First-principles data

[r2SCAN] hexagonal Os2Pa (space group P63/mmc): calculated bandgap energy = 0.00 eV
[HSE06 with spin-orbit coupling where it matters, averaged at 300 K, over all directions] Zr3WS8 (space group P312), carriers: holes: ⟨m_h*⟩ (HSE06) = 0.55 m_e
[TASK] Ga4AlAs5 (space group I-4): calculated bandgap energy = 1.96 eV [experiment: Al0.2Ga0.8As (alloy, F-43m): band gap = 1.76 eV (film, low temperature, -400 mV bias, photocurrent onset)]
[r2SCAN] orthorhombic VHf3 (space group Cmcm): RMS Fermi velocity v_F,rms = 2.56 10⁵ m/s, plasma frequency for light polarized along a = 2.40 eV, unscreened plasma frequency along b = 1.62 eV, c-axis plasma frequency = 2.22 eV
[r2SCAN] rhombohedral AlGaCu2O4 (space group R-3m): V/N = 10.4 Å3/atom
[HSE06] pyrochlore Sn2Dy2O7 (remark: 4f levels left out): calculated bandgap energy = 4.54 eV
[r2SCAN] chalcopyrite SnZnP2 (space group I-42d): rigidity modulus = 44 GPa, Young's modulus E = 109 GPa
[r2SCAN] tetragonal TiSc4N5 (space group I4/m): V/N = 11.0 Å3/atom
[r2SCAN] triclinic V2Ca2O7 (space group P-1): lattice thermal conductivity κ_a at 300 K from r2SCAN BTE calculations = 2.76 W/m-K, lattice thermal cond. κ_latt ∥ b (T = 300 K, r2SCAN, Boltzmann eq.) = 2.28 W/m-K, phonon thermal conductivity along the c axis at 300 K from r2SCAN Boltzmann transport calculations = 2.14 W/m-K, phonon mean free path at which the normalized cumulative κ_L reaches 0.5 (BTE with r2SCAN, T = 300 K) = 9.1 nm, mean κ_lat at 300 K with no phonon–isotope scattering (r2SCAN phonon BTE) = 2.46 W/m-K, τ_4ph⁻¹/τ_tot⁻¹ for heat-carrying modes (r2SCAN-BTE, T = 300 K) = 12.4 %
[Boltzmann equation in the hybrid HSE06, with O's mass set to 40] delafossite RhCuO2 (space group R-3m), temperature: 300, mass of: O, mass: 40.0: relative coherence contribution to the lattice thermal conductivity at 300 K (BTE, HSE06, mass of one element modified) = 0.11 %, Γ_4ph/Γ_total of heat-carrying modes (300 K, BTE, HSE06, modified mass for one element) = 11.7 %, MFP above which phonons carry half of the heat at 300 K (HSE06 Boltzmann transport, mass of one element altered) = 100.8 nm, a-axis lattice thermal conductivity at 300 K (BTE, HSE06, atomic mass of one element modified) = 77.15 W/m-K, b-axis lattice thermal conductivity κ_lat at 300 K with mass substitution on one element (HSE06, phonon BTE) = 77.15 W/m-K, lattice thermal conductivity along the c axis at 300 K (BTE, HSE06) with the atomic mass of one element altered = 63.69 W/m-K
[r2SCAN] YOF (space group P-4): bulk modulus = 121 GPa
[r2SCAN] triclinic KSbP2S6 (space group P1): bulk modulus = 9 GPa
[r2SCAN+rVV10] GaSe (space group C2/m): bulk modulus = 29 GPa [experiment: GaSe (P-6m2): bulk modulus = 34 GPa (give or take 2, by compression)]
[r2SCAN+rVV10] Nb3Ag (space group Pm-3n), (211) surface: electron work function = 3.99 eV
[r2SCAN] triclinic Fe2Mn5H13 (space group P-1): calculated bandgap energy = 0.00 eV
[r2SCAN] tetragonal Hf3C2N (space group I4/mmm): magnetic moment = 0.00 μB per atom
[r2SCAN] (001) orthorhombic Zn3Ag surface (space group Pmmn): surface energy γ = 0.80 J/m²
[r2SCAN] tetragonal Cd3SiP2S2 (space group P-4m2): rigidity modulus = 25 GPa, Young's modulus E = 67 GPa
[r2SCAN] rhombohedral AlLi2C (space group R3m): calculated density = 1.38 g cm⁻³, decomposition energy (negative if stable) = 225 meV per atom, cohesive energy per atom = 3.55 eV per atom, total DOS at the Fermi energy = 0.15 per eV per atom
[r2SCAN] hexagonal AlLiB4 (space group P6/mmm): V/N = 8.6 Å3/atom
[r2SCAN+rVV10] orthorhombic Al2Cu2Te3Se (space group Fmm2): calculated bandgap energy = 0.98 eV
[r2SCAN] rhombohedral PbTl3Hf8C4 (space group R-3m): rigidity modulus = 80 GPa, Young's modulus E = 201 GPa
[HSE06] monoclinic ScCsIBr3 (space group P21/c): formation energy per atom = -1.86 eV per atom
[r2SCAN+rVV10] monoclinic Ga3N2O2F11 (space group P21/c): calculated density = 3.66 g cm⁻³, decomposition energy (negative if stable) = 31 meV per atom, cohesive energy per atom = 4.01 eV per atom
[LDA] (111) cubic RhCo7Sc8 surface (space group Pm-3m), NSP calculation: surface energy γ = 2.14 J/m²
[r2SCAN, of the electrons alone, at long wavelengths] MnSiP5 (space group C2/m): optical birefringence = 0.063, refractive index = 4.079
[r2SCAN] (20-21) hexagonal Pd3NaGe2 surface (space group P6/mmm): electron work function = 4.36 eV
[HSE06] hexagonal Mo3HgTe2Se4 (space group P-6m2): calculated smallest direct gap = 1.53 eV
[r2SCAN+U] (100) orthorhombic Ni2Tl2O7 surface (space group Imma), NSP calculation: surface energy γ = 1.28 J/m²
[r2SCAN] (10-10) trigonal AlIr2ReY4CaH24 surface (space group P3m1) (remark: may be polar): surface energy γ = 0.76 J/m²
[r2SCAN with the coupling to phonons] ScFeSi3 (space group I4mm), spin-orbit: if heavy: linear specific heat coefficient γ_el (r2SCAN, incl. any SOC correction) = 6.48 mJ/(mol K²)
[r2SCAN, with independent particles] orthorhombic Re2TaB (space group Cmcm), gap: HSE06: thickness for OD 3 at 193 nm = 38 nm, refractive index n of the film at 193 nm = 1.91, thin-film extinction coefficient (k) at λ = 193 nm = 2.80